GFN1-xTB (tight binding) gives Zr4CuAuSe8 (space group F-43m) a volume of 23.7 Å^3/atom. LDA gives Fe3OsC4 (space group #146) a volume of 8.6 Å^3/atom. PET-OMat-S (machine-learned potential) gives CuScTe2 (space group #156) a volume of 26.3 Å^3/atom. PET-OMAD-S (machine-learned potential) gives HgAg2SiTe4 (space group #121) a volume of 30.8 Å^3/atom. PBE gives SnSi3SSe7 (space group P1) a volume of 28.7 Å^3/atom. SevenNet-0 (machine-learned potential) gives Li2H4O2BrCl (space group P21/m) a volume of 12.3 Å^3/atom. PBE predicts that Cu3AgPt (space group #160) has a volume of 14.0 Å^3/atom. PBEsol predicts that SnSi3C4 (space group #156) has a volume of 11.7 Å^3/atom. PET-OMat-S (machine-learned potential) predicts that wurtzite InN (space group P63mc) has a volume of 16.1 Å^3/atom. Measurements on it find a volume of 15.39 Å³/atom (diffraction). PBE predicts that SnHfO4 (space group #13) has a volume of 14.3 Å^3/atom. PET-MAD-S 1.6 (machine-learned potential) gives Ga2In2As3Sb (space group #160) a volume of 27.1 Å^3/atom. PET-OMAD-S (machine-learned potential) predicts that CrB-type ScSi has a volume of 17.6 Å^3/atom. PBE predicts that Ti3ZrO8 (space group #21) has a volume of 12.4 Å^3/atom. PET-MAD-S 1.6 (machine-learned potential) gives GaAl2BAs4 (space group #111) a volume of 20.3 Å^3/atom. SevenNet-l3i5 (machine-learned potential) predicts that HfSiO4 (space group #14) has a volume of 10.1 Å^3/atom. When HfSiO4 (I41/amd) is measured, the volume is 10.73 Å³/atom (diffraction). PBE predicts that ZnCd3SeSTe2 (space group #8) has a volume of 29.9 Å^3/atom. PBEsol predicts that TaYO4 (space group #4) has a volume of 11.7 Å^3/atom. Measurements on TaYO4 (P2/c) find a volume of 12.22 Å³/atom (diffraction). r2SCAN gives Ga2AlB3N6 (space group #8) a volume of 8.5 Å^3/atom. SevenNet-0 (machine-learned potential) predicts that Si6CSnGe4 (space group #8) has a volume of 20.2 Å^3/atom. PBE gives Ta2As3P (space group #12) a volume of 17.8 Å^3/atom. MS2 predicts that GaAlP2 (space group #115) has a volume of 20.6 Å^3/atom. MACE-MPA-0 (machine-learned potential) predicts that MgLiN (space group #62) has a volume of 10.6 Å^3/atom. PBE gives Mo6C5 (space group #12) a volume of 11.4 Å^3/atom. PET-MAD-S 1.6 (machine-learned potential) gives monoclinic AlGaO3 a volume of 9.9 Å^3/atom.